NbPtAg3Pd in C2/m was studied in HSE, where its D(E) averaged from about 0.4 eV below to about 0.4 eV above E_F equals 0.525 states/eV per atom.
Within r²SCAN+D3(BJ), the tantalum platinum selenide TaPtSe₄ in P2/m (remark: doubtful: the cell's symmetry or starting geometry may have kept it from a lower structure) is found to have a D(E) averaged from about 0.4 eV below to about 0.4 eV above E_F of 0.474 states/eV per atom and a relative energy vs. the P3̄m1 ordering with 0% heteroatomic pairs of 89.35 meV/atom.
Within HSEsol, the Zr-Cr-Mn-Co compound Zr₂CrMnCo₂ in Cmcm ((100) plane strained biaxially by +1.5%) is found to have a D(E) averaged from about 0.4 eV below to about 0.4 eV above E_F of 0.368 states/eV per atom, a spin polarisation of the electronic states near the Fermi level of 8.51 % and a max. atomic spin moment m_s of 3.345 Bohr magnetons.
As measured, UAs2 (P4/nmm) has an ordered moment of 1.61 μB (for U). the uranium arsenide UAs₂ in Pnma was studied in LDA, where its D(E) averaged from about 0.4 eV below to about 0.4 eV above E_F equals 2.019 states/eV per atom, its spin polarisation of the electronic states near the Fermi level equals 71.88 % and its max. atomic spin moment m_s equals 1.667 Bohr magnetons.